We ran MEAM (force field) on MnFe4Co2 [Fmm2] (+0.8% biaxial strain in the (001) plane) and found that its volume is 12 Å³ per atom.
Experiment gives unstrained CdS (P63mc) a volume of 25.12 Å³/atom (diffraction). When wurtzite CdS [P6$_3$mc, No. 186] (biaxially strained by +1% in the (0001) plane) is calculated with PBE, the volume is 26 Å³ per atom.
When orthorhombic Pb$_3$HfNb$_2$O$_9$ [Cmmm, No. 65] is calculated with SevenNet-0 (machine-learned potential), the volume is 14 Å³ per atom.
When cubic LuYOsMg [F-43m, No. 216] is calculated with PBEsol, the volume is 21 Å³ per atom.
When trigonal HfMoN$_2$ [P-3m1, No. 164] (biaxially strained by -1.6% in the (10-10) plane) is calculated with PBE, the volume is 11 Å³ per atom.
When monoclinic AuBiTe$_2$O$_8$ [P2, No. 3] (at 8 GPa) is calculated with SevenNet-0 (machine-learned potential), the volume is 13 Å³ per atom.
When Re2STe3 [No. 164] is calculated with rev-vdW-DF2, the volume is 23 Å³ per atom.
When monoclinic Ba$_3$Al$_2$TiO$_8$ [Cm, No. 8] (biaxially strained by -1% in the (001) plane) is calculated with PBEsol, the volume is 15 Å³ per atom.
As measured, unstrained CuI (F-43m) has a volume of 29.08 Å³/atom (diffraction). We ran r²SCAN+rVV10 on tetragonal CuI (-2% [110] uniaxial strain) and found that its volume is 26 Å³ per atom.
When cubic AgCuPtSn [F-43m, No. 216] is calculated with SevenNet-l3i5 (machine-learned potential), the volume is 17 Å³ per atom.
When trigonal Na$_2$AuClBr$_2$ [P3m1, No. 156] is calculated with PBE, the volume is 26 Å³ per atom.
Experiment gives NaHSeO4 (P21/c) a volume of 13.01 Å³/atom (diffraction). We ran MACE-MPA-0 (machine-learned potential) on monoclinic NaHSeO$_4$ [P2$_1$/c, No. 14] and found that its volume is 14 Å³ per atom.
We ran PET-OMat-S (machine-learned potential) on CoNi2Si6 [Immm] (+2% uniaxial strain along [100]) and found that its volume is 13 Å³ per atom.
We ran PBE+U on hexagonal Gd$_3$Rh$_9$Sn$_3$Si$_2$ [P-62m, No. 189] and found that its volume is 17 Å³ per atom.
We ran LDA on tetragonal ordered TiGa$_{0.5}$Al$_{0.5}$ [P4/mmm, No. 123] (biaxially strained by +2.25% in the (001) plane) and found that its volume is 15 Å³ per atom.
We ran PBE on monoclinic ordered Sn$_{0.5}$Si$_{0.5}$O$_2$ [P2, No. 3] and found that its volume is 16 Å³ per atom.
We ran r²SCAN+rVV10 on hexagonal ordered InSe$_{0.5}$S$_{0.5}$ [P-6m2, No. 187] and found that its volume is 28 Å³ per atom.
When trigonal VSn$_2$S$_3$Se$_3$ [P3m1, No. 156] (-3.6% [1-100] uniaxial strain) is calculated with PBE+D3(BJ), the volume is 22 Å³ per atom.
When unstrained BaTiO3 (Amm2) is measured, the volume is 12.85 Å³/atom (diffraction). We ran PBEsol on orthorhombic BaTiO$_3$ (biaxially strained by -0.75% in the (010) plane) and found that its volume is 13 Å³ per atom.
When monoclinic PdPtCo$_2$O$_4$ [C2/m, No. 12] (biaxially strained by -2% in the (010) plane) is calculated with LDA, the volume is 10 Å³ per atom.
When monoclinic SrZrZn$_4$Sb$_4$ [P2/m, No. 10] is calculated with MACE-MPA-0 (machine-learned potential) (remark: doubtful: it relaxed to a cell whose proportions differ from the given one's by over 8%), the volume is 25 Å³ per atom.
When As2PCl [P3m1] is calculated with rev-vdW-DF2, the volume is 21 Å³ per atom.
We ran MACE-MPA-0 (machine-learned potential) on BaPbZrSnO6 [Pmmm] and found that its volume is 15 Å³ per atom.
We ran PET-MAD-S 1.6+D3(BJ) (machine-learned potential) on rhombohedral SnZrO$_3$ [R3m, No. 160] (biaxially strained by +0.5% in the (0001) plane) and found that its volume is 15 Å³ per atom.
Experimentally, ZnGeN2 (Pna21) has a volume of 11.40 Å³/atom (diffraction). When hexagonal ZnGeN$_2$ [P-6m2, No. 187] is calculated with LDA, the volume is 12 Å³ per atom.
When monoclinic GaAl$_5$N$_3$P$_3$ [Cm, No. 8] (biaxially strained by -1% in the (001) plane) is calculated with MACE-MPA-0 (machine-learned potential), the volume is 15 Å³ per atom.
Experimentally, Au (Fm-3m) has a volume of 16.88 Å³/atom (293 K, diffraction). When Au is calculated with PET-OMAD-S (machine-learned potential), the volume is 17 Å³ per atom.
In the lab, unstrained PrBi2O4I (P4/mmm) shows a volume of 18.94 Å³/atom (diffraction). When tetragonal PrBi$_2$O$_4$I [P4/mmm, No. 123] (-0.5% [100] uniaxial strain) is calculated with PBEsol, the volume is 18 Å³ per atom.
When orthorhombic Sr$_5$Ni$_{17}$Ge$_8$ [Amm2, No. 38] is calculated with PBE, the volume is 16 Å³ per atom.
We ran MACE-MPA-0 (machine-learned potential) on rhombohedral Ge$_5$Si$_9$ [R3m, No. 160] and found that its volume is 21 Å³ per atom.
Experimentally, unstrained SrCoO3 (Pm-3m) has a volume of 11.23 Å³/atom (diffraction). When cubic perovskite SrCoO3 [Pm-3m] (-1.6% biaxial strain in the (001) plane) is calculated with PBE, the volume is 11 Å³ per atom.
When 4H-GeC (biaxially strained by +1% in the (0001) plane) is calculated with SCAN, the volume is 12 Å³ per atom.